With r2SCAN, we obtain for TiRh2Al5 (space group Cm) (+0.8% strain applied along the [001] axis) a cell parameter a of 18.29 angstrom, a length of lattice vector b of 2.941 angstrom, a cell length c of 4.421 angstrom, a D_calc of 5.431 g cm⁻³, an average nearest-neighbor distance ⟨dNN⟩ of 2.553 angstrom and a minimum first-shell coordination distance d_min of Ti of 2.689 angstrom.

Calculations on TlAt (space group Fm-3m) with PBEsol yield an electron effective mass of 0.22 m_0.

Calculations on Pb2SnO4 (space group I4/mmm) (at 3 GPa) with TASK yield a theoretical min. direct gap of 3.405 eV.

Calculations on SrY2H8 (space group P4/mmm) with SevenNet-l3i5 (machine-learned potential) yield a formation energy from the elements of -0.41 eV/atom.

With MACE-MPA-0 (machine-learned potential), we obtain for ordered InAs0.25Sb0.75 (space group Pmm2) a cell volume per atom of 34.5 Å3/atom.

With PBEsol, we obtain for Mg2SnS4 (space group I-42m) (+3.6% biaxial strain in the (100) plane) a cell volume per atom of 25.4 Å3/atom.

Calculations on Mg2AgCl5 (space group Cmcm) with HSE06 yield a theoretical min. direct gap of 4.660 eV.

Calculations on ScCoTiSi2 (space group C2/m) (+2% biaxial strain in the (100) plane) with r2SCAN yield a longest Co–neighbour distance in the first coordination sphere of 2.350 angstrom and a lattice strain perpendicular to the (100) planes of -1.304 %.

Calculations on Ti2S3Se (space group P3m1) with vdW-DF-cx yield a density of states N(E) averaged over approximately EF ± 0.2 eV of 0.547 states/eV per atom.

Calculations on LaCrCl2F4 (space group I4/mmm) (ferromagnetic (001) sheets with alternating magnetization) with r2SCAN yield a magnetization M of 0.00 μB per atom.

With rev-vdW-DF2, we obtain for WSSe (space group P3m1) a reciprocal of the direction-averaged inverse hole effective mass of 0.920 m_0.

Calculations on FeAgO4 (space group I-4) with LDA yield a theoretical band gap of 0.00 eV.

Calculations on diindium trioxide (space group P63mc) (at 12 GPa) with r2SCAN yield an optical reflectance for 589 nm light of 17.57 %, a RI at 589 nm of 2.321, an optical extinction coefficient at a wavelength of 589 nm of 0.484, a RI at 193 nm of 2.005 and an optical extinction coefficient at a wavelength of 193 nm of 0.813. When In2O3 (Ia-3) at ambient pressure is measured, the refractive index is 2.043 (single crystal, at 800 nm).

Calculations on MnFe3Co3 (space group Fmm2) with r2SCAN yield a cell volume per atom of 11.7 Å3/atom.

Calculations on ordered In0.25Sc0.75N (space group Imm2) with PET-MAD-S 1.6 (machine-learned potential) yield a formation energy from the elements of -1.58 eV/atom.

Calculations on calcium difluoride (space group P63/mmc) (at 4 GPa) with AM05 yield a theoretical min. direct gap of 6.177 eV. Experimentally, CaF2 (Fm-3m) at ambient pressure has a smallest direct gap of 12.1 eV (far-UV reflectance).